Simulation summary

Task: estimate the EAM (force field) result for MgAg2 in Immm (-1.5% uniaxial strain along [001]) (remark: doubtful: it relaxed to a cell whose proportions differ from the given one's by over 8%).
Answer: V/N 18.6 A^3/atom

Q: What does GGA-PBE give for Cu<sub>2</sub>InGaO<sub>4</sub> in P-3m1, no. 164 (+2% biaxial strain in the (10-10) plane)?
A: The V/N is 13.1 A^3/atom.

Task: estimate the PET-OMat-S (machine-learned potential) result for C in Fd-3m (-0.5% biaxial strain in the (001) plane).
Answer: V/N 5.7 A^3/atom
When unstrained C (Fd-3m) is measured, the volume is 5.67 Å³/atom (323 K, diffraction).

Task: estimate the GGA-PBE result for an ultrathin sheet of Al<sub>2</sub>SeS (remark: doubtful).
Answer: VBM depth below vacuum 6.04 eV